DFT results

PBEsol run on Au-Cu compound AuCu (space group Pmmn, orthorhombic) finished: mean atomic volume = 14.3 Å3/atom [experiment: AuCu (P4/mmm): volume = 14.39 Å³/atom (diffraction)]
PBE run on aluminum antimonide (AlSb) (space group F-43m, cubic), -2.4% biaxial strain parallel to (001) finished: mean atomic volume = 29.5 Å3/atom [experiment: unstrained AlSb (F-43m): volume = 28.86 Å³/atom (diffraction)]